Computed values

An I-for-Te substitution (I(Te)) in Sn3STe2 (space group #164) (1 in 8) was studied in PW91, where its computed energy separation between the highest filled and lowest empty states equals 0.000 eV.

HfZrCN (space group #123) was studied in SevenNet-0 (machine-learned potential), where its min. optical phonon freq. at Γ (imag. as negative) equals 130.8 cm⁻¹.

Within r²SCAN+D3(BJ), a Si-for-Ga substitution (Si(Ga)) (site 5 of 8) in ordered GaSe0.625S0.375 (space group #156) (4.17% Si) (remark: doubtful) is found to have a total magnetic moment per cell of 0.000 μ_B and a highest spin magnetic moment among all atomic sites of 0.000 μ_B.

A neutral S vacancy (site 1 of 2) in a sheet of Ga4TeSeS2 (32-atom cell, from the pure elements) was studied in DFT (r2SCAN), where its defect formation energy equals 3.57 eV.

Within DFT-PBEsol, ordered In0.25Ga0.75N (space group #221) (remark: doubtful) is found to have an average DOS within approximately ±0.4 eV of the Fermi level of 0.070 states/eV per atom.

Within DFT-PBE, a (10-10) slab of rhombohedral AlF3 (5.7 Å film) is found to have an electron affinity (EA) of 3.98 eV.

A (110) film of NiAl (about 14 Å thick, with Pt for the outermost Al) was studied in DFT-PBE, where its average DOS within approximately ±0.2 eV of the Fermi level equals 0.556 states/eV per atom.

Within mBJ, CdSnAsP (space group Cc) is found to have an electron effective mass m* of 0.07 m₀.

Within rev-vdW-DF2, a sheet of BaPbSn2F8 (space group C2/m) (2 layers) is found to have a computed E_g^dir of 3.968 eV.

A C-for-N substitution (C(N)) (site 4 of 4) in α-Si3N4 (space group #159) (1 in 16) was studied in DFT (r2SCAN) (remark: doubtful), where its energy of substitution equals 3.87 eV.

Within PBE+D3(BJ), Ba2SrPbF4Cl2I2 (space group #6) is found to have a computed band-gap energy of 3.85 eV.

Within MACE-MPA-0 (machine-learned potential), Fe2CoPt2Mn3 (space group #12) is found to have a formation energy of -0.04 eV per atom.

In experiments on NaNbO3 (R-3), the volume is 12.83 Å³/atom (diffraction). Within DFT-PBE, ilmenite-type NaNbO3 (space group R-3) is found to have a mean atomic volume of 13.3 Å³/atom.

The (111) surface of K2Te (space group Fm-3m) (4.8 Å film) was studied in HSE06@PBE, where its computed band-gap energy equals 2.59 eV.

A (110) slab of AgNiAl (space group #107) (6.4 Å film) was studied in SevenNet-0 (machine-learned potential), where its γ_surf equals 1.30 J/m^2.

A Be-for-B substitution (Be(B)) in ScBS3 (space group #119) (1 in 5) was studied in DFT-PBEsol, where its unit cell dimension a equals 3.424 angstrom, its unit-cell edge length c equals 14.71 angstrom, its mean distance between the dopant and its 4 nearest neighbours equals 2.203 angstrom and its change in average atomic volume equals 1.777 %.

Within RPBE, a (010) slab of ordered Nb0.5Ta0.5Si (space group #38) (4.9 Å film) (remark: doubtful: it includes the strain energy of another functional's geometry) is found to have a γ_surf of 1.95 J/m^2.

The (11-20) surface of Ba2OS (space group R-3m) (4.1 Å film) was studied in DFT-PBEsol, where its electron affinity (EA) equals 1.50 eV.

ordered In0.5Ga0.5Te (space group #23) was studied in DFT (LDA), where its formation energy equals -0.23 eV per atom.

Sc5AlN6 (space group #10) was studied in PET-OMat-S+D3(BJ) (machine-learned potential), where its bulk modulus B_0 equals 213 GPa.

ordered SrSe0.75S0.25 (space group #221) was studied in DFT-PBE, where its mean atomic volume equals 30.4 Å³/atom.

Within DFT (r2SCAN), a Mo-for-vanadium substitution (Mo(V)) in Li2CuVS4 (space group #111) (1 in 4) is found to have a total magnetic moment per cell of 1 μ_B and a highest spin magnetic moment among all atomic sites of 0.683 μ_B.

Within DFT-PBE, a (11-20) slab of BaMgC2O6 (space group #166) (10.2 Å film) is found to have an average nearest-neighbor distance of 1.509 angstrom, a film thickness t from the outermost nuclear positions of 9.472 angstrom and a minimum atomic pair distance r_min of 1.267 angstrom.

When SrSi2 (I41/amd) is measured, the formation enthalpy is -120.9 kJ/mol (298 K, Knudsen effusion mass spectrometry and weight loss). Within DFT-PBE, β-SrSi2 (space group #141) is found to have a formation energy of -0.37 eV per atom.

Neutral H at an interstitial site (H(i)) in LuFeGaO4 (space group #160) (28-atom cell) was studied in DFT-PBE (remark: doubtful), where its average DOS within approximately ±0.4 eV of the Fermi level equals 0.220 states/eV per atom, its spin polarisation of the electronic states near the Fermi level equals -90.19 % and its highest spin magnetic moment among all atomic sites equals 3.626 μ_B.

Within vdW-DF, the (001) surface of PdSi (space group Pmmn) (10.0 Å film) is found to have an E_vac − E_F of 3.92 eV.

A neutral missing Mn atom (v(Mn)) in LiMnRhO4 (space group #74) (28-atom cell) was studied in DFT-PBEsol, where its computed energy separation between the highest filled and lowest empty states equals 0.041 eV.

Within DFT (LDA), an ultrathin sheet of Cr4S3OBr4 (remark: doubtful) is found to have an electron affinity (EA) of 5.18 eV.

Within DFT-PBEsol, YSc2N3 (space group #15) is found to have an arithmetic mean of the Voigt and Reuss shear moduli of 146.0 GPa, a VRH-averaged elastic modulus E of 350.1 GPa and a Poisson's ratio (Hill) of 0.199.

PtGe4 (space group P4/nbm) was studied in PET-MAD-S 1.6 (machine-learned potential), where its second-order elastic constant C44 equals 30.46 GPa.

Within PBE+D3, a Ge-for-B substitution (Ge(B)) in Al5BN6 (space group #146) (1 in 4) is found to have a total magnetic moment per cell of 0.999 μ_B and a highest spin magnetic moment among all atomic sites of 0.231 μ_B.

Within HSE03, a neutral missing Zn atom (v(Zn)) in 2H-ZnS (under -0.5% of biaxial strain in the (0001) plane, 36-atom cell) (remark: doubtful) is found to have a total magnetic moment per cell of 2 μ_B.